First-principles data

## PbS (lead sulfide), (001) slab, approximately 15 Å thick, with Zn on the outermost Pb sites
DFT-LDA results
E_vac − E_F: 5.65 eV

## Sn2Si2SSe7 (P1)
PET-MAD-S 1.6 (machine-learned potential) results
polycrystalline transverse sound velocity: 1.756 km s⁻¹
elastic Debye temperature θ_D: 189.6 K

## PtSe₂Te₂V (Pm), As incorporated on the Se sublattice (next to 2 Pt and 1 V), 1/8 substitution
PBE+D3(BJ) results
electronic DOS in a window of about ±0.4 eV centered on the Fermi energy: 0.466 states/eV per atom
spin polarization near the Fermi level: 42.74 %
net μ_spin per cell: 3.745 Bohr magnetons
largest atomic spin magnetic moment: 1.050 Bohr magnetons

## MoSeTe (P3̄m1), nanosheet, 3 layers thick
DFT-LDA results
remark: doubtful
VBM depth below vacuum: 4.48 eV

## SrZrO3 (Pnma), (100) surface, 8.7 Å film
PW91 results
remark: doubtful: it includes the strain energy of another functional's geometry
specific surface energy: 1.23 J m⁻²

## NiPd (101̄0) surface (R3̄m), 5.3 Å thin film
DFT-LDA results
E_vac − E_F: 5.21 eV

## ordered Ge₀.₂₅Si₀.₇₅ (001) surface (Cmcm), H-capped slab of thickness 5.9 Å
SevenNet-0 (machine-learned potential) results
γ (relative to bulk and molecular H₂): 0.036 J m⁻²

## SbOBr (antimony oxybromide) (P4/nmm), nanosheet, 1L
HSE06 hybrid DFT results
calculated smallest direct gap: 3.687 eV

## InSbTe3, sheet
DFT (PBE) results
remark: doubtful: the average over energy may be far from the value at the Fermi level itself, and can even change the other way
electronic DOS in a window of about ±0.4 eV centered on the Fermi energy: 0.162 states/eV per atom

## In₃N₇Sc₄ (C2/m), neutral missing In atom (site 2 of 2), 28-atom supercell, elemental reference states
SevenNet-l3i5 (machine-learned potential) results
E_form: 2.49 eV

## β-GaS (P63/mmc)
r²SCAN+D3(BJ) results
remark: doubtful: it includes the strain energy of another functional's geometry
formation energy from the elements: -0.83 eV per atom
expt.: formation enthalpy = -210 kJ/mol (298 K)

## M'-yttrium tantalate (P2/c), neutral missing Y atom, supercell size: 24 atoms
HSE06@PBE results
calculated largest energy gap near the Fermi level: 3.353 eV
calculated occupied-unoccupied gap: 1.635 eV
net μ_spin per cell: 3 Bohr magnetons
largest atomic spin magnetic moment: 0.324 Bohr magnetons
expt.: undoped YTaO4 (P2/c): band gap = 5.1 eV (powder, absorption edge and luminescence excitation)

## Hf3ZrN4 (R-3m), (11-20) surface, 8.0 Å film
PET-MAD-S 1.6 (machine-learned potential) results
specific surface energy: 2.82 J m⁻²

## AsGa₂InP₂ (Imm2)
DFT (PBE) results
B_0: 65 GPa

## MgZnO2 (R-3m), neutral Mg vacancy, 28-atom cell, from the pure elements
DFT (PBEsol) results
E_form: 7.23 eV

## ordered MoVSe₁.₅Te₂.₅ (Pm)
PBE+D3(BJ) results
average interlayer distance d: 12.64 Å

## Al₅GaS₂Se₄, nanosheet
PET-OMat-S (machine-learned potential) results
formation energy from the elements: -0.74 eV per atom

## Al₂GaN₃ (P3m1), Si incorporated on the Al sublattice (site 2 of 2), 1/8 substitution
mBJ results
remark: doubtful
net μ_spin per cell: 0.000 Bohr magnetons
largest atomic spin magnetic moment: 0.000 Bohr magnetons

## MnSb (manganese antimonide) (P6₃/mmc), (101̄0) surface, 13.8 Å thin film
vdW-DF2 results
E_vac − E_F: 4.63 eV

## PdSeTe (112̄0) surface (P3m1), 3.9 Å thin film
PET-OMAD-S (machine-learned potential) results
specific surface energy: 0.57 J m⁻²

## 1T-tin diselenide
PBE0@PBE results
calculated smallest direct gap: 2.120 eV
expt.: smallest direct gap = 1.62 eV (CdI2 type (C6), direct transition, optical absorption)

## In₂STe₂ (Cm), Cd incorporated on the In sublattice (next to 1 S and 3 Te), 1/12 substitution
DFT (PBE) results
lattice parameter a: 14.40 Å
lattice constant b: 4.188 Å
unit-cell edge length c: 6.236 Å
average distance from the dopant site to its 4 nearest neighbors: 2.775 Å
change in cell volume per atom: -0.779 %

## ordered IrAl₀.₂₅Ga₀.₇₅ (Im3̄m)
r²SCAN+rVV10 results
energy relative to the composition-weighted average of IrGa and IrAl in their Pm3̄m forms: 10.19 meV atom⁻¹

## BaNiS₂ (P4/nmm), Al incorporated on the Ni sublattice, 12.5% Al-doped
DFT (PBEsol) results
electronic DOS in a window of about ±0.4 eV centered on the Fermi energy: 0.502 states/eV per atom
spin polarization near the Fermi level: -2.39 %